Calculated properties

* BaO2 in Pnma: AM05 calculated band gap 3.58 eV
* ReRh in P4/mmm, +1% [110] uniaxial strain: PET-OMAD-S (machine-learned potential) energy relative to the unstrained cell 1.491 meV/atom, uniaxial stress, positive in tension 3.456 GPa
* CuInHfTiO6 in R3: PBE0 calculated band gap 3.23 eV
* SC16 GaAs: DFT (LDA) volume 20.4 Å³/atom; vs expt.: GaAs (F-43m): volume 22.59 Å³/atom (diffraction)
* corundum-type In2O3 in R-3c, +1% biaxial strain in the (10-10) plane: HSE06@PBE calculated smallest direct gap 2.304 eV; vs expt.: unstrained In2O3 (cubic, Ia-3): band gap 2.8 eV (direct)
* β-Sn3N4, +1% [0001] uniaxial strain: DFT-PBEsol volume 16.6 Å³/atom
* Sc3InO6 in R3, -3.6% [0001] uniaxial strain: DFT-PBE lattice constant a 5.467 Å, lattice constant c 13.98 Å, density 4.757 g/cm³, mean distance to the nearest neighbour 2.084 Å, shortest distance from O to its first shell of neighbours 2.076 Å, longest distance from O to its first shell of neighbours 2.294 Å
* BiMn2SbO6 in R3, +1.5% (0001) biaxial strain: PBE+U largest spin moment on one atom 3.994 μB
* TiRuO3 in R3c, +2% [0001] uniaxial strain: DFT-r2SCAN calculated smallest direct gap 0.515 eV
* Mg3GeO4 in Cmmm: DFT-PBE (remark: without LO-TO splitting) highest zone-center phonon frequency 535 cm-1
* ReO3-type WO3, -2% (001) biaxial strain: DFT-PBE calculated band gap 0.63 eV; vs expt.: unstrained WO3 (P21/c): band gap 2.8 eV (approximate)
* ZrTiSi2 in Pmc21: PET-OMAD-S (machine-learned potential) volume 16.0 Å³/atom
* LaBiAl2O6 in R32: DFT-PBE hole mass (harmonic mean over directions) 1.915 m_e
* thortveitite-type Y2Si2O7, +1% [010] uniaxial strain: MACE-MPA-0 (machine-learned potential) volume 13.5 Å³/atom; vs expt.: unstrained Y2Si2O7 (C2/m): volume 12.91 Å³/atom (100 K, diffraction)
* ZrMo3N4 in P-3m1, at 9 GPa: revTPSS density of states within about 0.2 eV of the Fermi level 0.369 states/eV per atom
* Ba2ZrTiO6 in Fm-3m, input cell with Fm-3m symmetry: DFT-PBEsol lattice constant a 8.154 Å, density 6.246 g/cm³, mean distance to the nearest neighbour 2.174 Å, shortest distance from Ti to another atom 1.983 Å